First-principles data

| formula | symmetry | case | observed | theory | remark | maximum zone-center phonon frequency (no LO-TO splitting) [cm^-1] |
|---|---|---|---|---|---|---|
| gallium arsenide | F-43m | fixed GaP cell | unstrained GaAs (F-43m): highest zone-centre phonon = 269.1 cm⁻¹ (polycrystal, 295 K, micro-Raman) | DFT-PBE | without LO-TO splitting | 294 |
| ordered Hf0.75Zr0.25O2 | P-4m2 | - | - | DFT-PBEsol | without LO-TO splitting | 669 |
| NaSbTe2 | R-3m | +3.6% uniaxial strain parallel to [0001] | - | CHGNet 0.3.0 (machine-learned potential) | without LO-TO splitting | 108 |
| wurtzite cadmium oxide | - | - | CdO (rocksalt, Fm-3m): highest zone-centre phonon = 262 cm⁻¹ (infrared measurements) | DFT-PBE | without LO-TO splitting | 420 |
| InC | P63/mmc | - | - | DFT-PBEsol | without LO-TO splitting | 479 |
| CuMgO2 | P-6m2 | - | - | SevenNet-l3i5 (machine-learned potential) | without LO-TO splitting | 489 |
| HfZrPb2O6 | P4mm | - | - | SevenNet-l3i5 (machine-learned potential) | without LO-TO splitting | 749 |
| wurtzite indium nitride | - | biaxial ε∥ = -1.2%, (11-20) plane | InN (F-43m): highest zone-centre phonon = 457 cm⁻¹ (film, Raman scattering) | DFT-PBEsol | without LO-TO splitting | 569 |